Calculated properties

PBE+D3(BJ) gives Sb2SSeI2 in Pmc21, orthorhombic a lattice parameter a of 4.083 Å, a lattice parameter b of 10.27 Å and a c lattice constant of 8.540 Å.
rigid-ion Morse (force field) predicts that SnGeO4 in P21/c has a volume of 10.6 A^3/atom.
PBEsol predicts that the 2H-aluminum phosphide (10-10) surface (6.7 Å thick film) has an E_vac − E_VBM of 5.77 eV.
LDA+U gives rhodochrosite (manganese carbonate) a maximum local spin moment of 4.603 μB. Experiment gives it an ordered moment of 5 μB (calcite, for Mn).
PBEsol gives a neutral In-on-Al antisite (site 1 of 2) in In2Al3P5 in Cm (30-atom cell) an average outward displacement of the defect's nearest neighbors of 0.137 Å and a largest displacement magnitude among host-lattice atoms of 0.148 Å.
LDA gives a (1 0 0) slab of lithium thiogallate (LiGaS2) in Pna21, orthorhombic (9.8 Å thick film) an E_vac − E_VBM of 6.25 eV.
LDA predicts that an ultrathin sheet of alpha-germanium selenide (number of layers: 1) has an energy of cleavage of 0.43 J/m².
r2SCAN predicts that the antifluorite lithium sulfide (1 1 0) surface (4.0 Å thick film) (remark: doubtful) has a mean NN distance of 2.362 Å and a shortest interatomic contact of 2.362 Å.
PBEsol predicts that Ge at the Al position (Ge_Al) (12-fold site) in Al11La3 in C2/m, monoclinic (1 out of 22) has an electronic DOS in a window of about ±0.4 eV centered on the Fermi energy of 0.408 states/eV per atom.
r2SCAN gives InMnO3 in P63/mmc (remark: not the ground state) an electronic DOS in a window of about ±0.4 eV centered on the Fermi energy of 0.097 states/eV per atom, a spin polarisation near the Fermi level of 94.25 % and a maximum local spin moment of 3.268 μB. Experiment gives InMnO3 (P63cm) an ordered moment of 3.25 μB (for Mn, at 1.5 K, by neutron diffraction, on a powder).
LDA gives the ordered Mg0.5Zn0.5O (1 1 0) surface in P4/mmm, tetragonal (4.3 Å thick film) an electron affinity χ of 3.58 eV.
r2SCAN+rVV10 gives TaHfS2Te2 in P2/m, monoclinic an electronic DOS in a window of about ±0.2 eV centered on the Fermi energy of 0.444 states/eV per atom.
PBEsol gives the (001) surface of NiFe in Pmma (17.2 Å film) a work function of 4.62 eV.
PBEsol gives the CuAl (11-20) surface in P-6m2, hexagonal (8.3 Å thick film) a mean NN distance of 2.469 Å, a distance between the top and bottom atomic planes of the slab of 7.008 Å and a shortest interatomic contact of 2.442 Å.
PBEsol gives Hf5Sc in P-62m, hexagonal an electronic DOS in a window of about ±0.4 eV centered on the Fermi energy of 0.830 states/eV per atom.
LDA predicts that the AlNi2As (0 1 0) surface in Pmn21, orthorhombic (10.8 Å thick film) has an E_surf of 2.40 J/m².
r2SCAN+D3(BJ) predicts that the wurtzite aluminum nitride (10-10) surface in P63mc, hexagonal (13.6 Å thick film) (remark: doubtful: it includes the strain energy of another functional's geometry) has an E_surf of 2.69 J/m².
PBEsol gives D024 Pd3Hf in P63/mmc, hexagonal an electronic DOS in a window of about ±0.4 eV centered on the Fermi energy of 0.149 states/eV per atom.
LDA predicts that an ultrathin sheet of carbon (C) in R-3m, rhombohedral (4-layer) (remark: doubtful; without LO-TO splitting) has a highest optical phonon frequency at Γ of 1616 cm⁻¹.
r2SCAN gives Al2LuLaO6 in I-42m, tetragonal a computed energy band gap of 4.36 eV.
B3LYP gives BaSrTi2O6 in P4/mmm a computed energy band gap of 3.50 eV. Experiment gives Ba0.5Sr0.5TiO3 (alloy, Pm-3m) an optical gap of 3.05 eV (film, spin-coated at 5500 rpm on Si(100), annealed 850 C, reflectance Tauc plot).
PET-OMat-S (machine-learned potential) gives MoTiHf2C4 in C2/m, monoclinic a bulk modulus of 261 GPa.
PBE gives a neutral O interstitial in MoN in P63/mmc (32-atom cell, N-rich) (remark: doubtful: it includes the strain energy of another functional's geometry) an energy of formation of 4.15 eV.
HSE06@PBE predicts that the CuPt-ordered Al0.5Ga0.5As (11-20) surface (12.2 Å thick film) has an E_vac − E_VBM of 5.49 eV.